Computed values

## PtPb [P63/mmc]
LDA results
lattice constant a: 4.257 Å
lattice constant c: 5.440 Å
measured: a = 4.25, c = 5.46 Å (NiAs type (B8))

## infinite-layer NiLaO2
HSE06+D3 results
lattice constant a: 3.936 Å
lattice constant c: 3.279 Å
measured: a = 3.958, c = 3.363 Å (infinite-layer tetragonal, 300 K, powder XRD)

## KLuW2O8 [C2/c]
vdW-DF3-opt2 results
lattice constant a: 10.635 Å
lattice constant b: 10.260 Å
lattice constant c: 7.476 Å
cell angle β: 130.77 degrees
measured: a = 10.576, b = 10.214, c = 7.487 Å (single crystal, single-crystal X-ray diffraction, on the paper's own axes)

## rock-salt YbAs
r²SCAN+rVV10 results
lattice constant a: 5.746 Å
measured: a = 5.698 Å (NaCl type)

## Ir2S3 [Pbcn]
vdW-DF2 results
lattice constant a: 8.824 Å
lattice constant b: 6.245 Å
lattice constant c: 6.404 Å

## seligmannite (CuPbAsS3)
r²SCAN0 results
lattice constant a: 7.590 Å
lattice constant b: 8.166 Å
lattice constant c: 8.984 Å
measured: a = 7.636, b = 8.081, c = 8.747 Å (diffraction, on the paper's own axes)

## AuRbI3 [C2/m]
r²SCANh results
lattice constant a: 13.405 Å
lattice constant b: 7.949 Å
lattice constant c: 9.000 Å
cell angle β: 117.52 degrees
measured: a = 13.447, b = 7.873, c = 8.767 Å (single crystal, 200 K, single-crystal X-ray diffraction, on the paper's own axes)

## cubic Laves phase V2Zr
r2SCAN results
lattice constant a: 7.420 Å
measured: a = 7.439 Å (C15)

## cubic perovskite NbKO3
RPBE results
lattice constant a: 4.058 Å
measured: a = 4.02 Å (E2_1 (perovskite type), listed as cubic, diffraction)

## AsI3 [R-3]
LDA results
remark: it relaxed far from the starting structure
lattice constant a: 6.971 Å
lattice constant c: 19.449 Å
measured: a = 7.215, c = 21.468 Å

## CoSc2 [I4/mcm]
PBE+D3 results
lattice constant a: 6.213 Å
lattice constant c: 5.546 Å
measured: a = 6.375, c = 5.616 Å (CuAl2 type)

## pyrite-type OsTe2
vdW-DF2 results
lattice constant a: 6.709 Å
measured: a = 6.382 Å (pyrite type)

## CaAl4O7 [C2/c]
r²SCANh results
lattice constant a: 12.833 Å
lattice constant b: 8.858 Å
lattice constant c: 5.439 Å
cell angle β: 106.57 degrees
measured: a = 12.886, b = 8.883, c = 5.442 Å (295 K, powder X-ray diffraction, on the paper's own axes)

## eulytine-type Bi4Ge3O12
r2SCAN results
lattice constant a: 10.553 Å
measured: a = 10.527 Å (eulytite type)

## Pb7Bi4Se13 [C2/m]
r²SCAN-L results
lattice constant a: 14.226 Å
lattice constant b: 4.267 Å
lattice constant c: 23.943 Å
cell angle β: 96.78 degrees
measured: a = 13.991, b = 4.262, c = 23.432 Å (300 K, on the paper's own axes)

## sillenite-type Bi12GeO20
PBE0 results
lattice constant a: 10.209 Å
measured: a = 10.146 Å (body-centred cubic)

## CuCaP2O7 [P2_1/c]
r²SCAN+D3 results
lattice constant a: 5.205 Å
lattice constant b: 8.001 Å
lattice constant c: 13.184 Å
cell angle β: 112.02 degrees

## K3YF6 [P21/c]
PBE+D3 results
lattice constant a: 6.330 Å
lattice constant b: 6.590 Å
lattice constant c: 10.940 Å
cell angle β: 124.39 degrees
measured: a = 6.338, b = 6.543 Å (single crystal, single-crystal X-ray diffraction, on the paper's own axes)

## Dy2S3 [Pnma]
HSE06 results
lattice constant a: 7.287 Å
lattice constant b: 3.873 Å
lattice constant c: 15.130 Å
measured: a = 10.609, b = 3.864, c = 10.429 Å (diffraction, on the paper's own axes)

## Cs2CdGe3Se8 [P212121]
HSE06 results
lattice constant a: 7.845 Å
lattice constant b: 13.757 Å
lattice constant c: 17.982 Å
measured: a = 7.705, b = 12.682, c = 17.821 Å (293 K, diffraction, on the paper's own axes)

## alpha-BeO
PBE results
lattice constant a: 2.716 Å
lattice constant c: 4.411 Å
measured: a = 2.698, c = 4.377 Å (bromellite (zincite type), 299 K, X-ray diffraction)

## antifluorite Li2Te
MS2 results
lattice constant a: 6.458 Å
measured: a = 6.504 Å (antifluorite)

## Ag2KPS4 [I-42m]
revPBE+D3 results
lattice constant a: 6.623 Å
lattice constant c: 7.825 Å
measured: a = 6.647, c = 8.169 Å (diffraction)

## hexagonal MnYO3 [P6_3cm]
BLYP results
lattice constant a: 6.217 Å
lattice constant c: 11.594 Å
measured: a = 6.142, c = 11.401 Å (hexagonal ferroelectric, 293 K, powder neutron diffraction)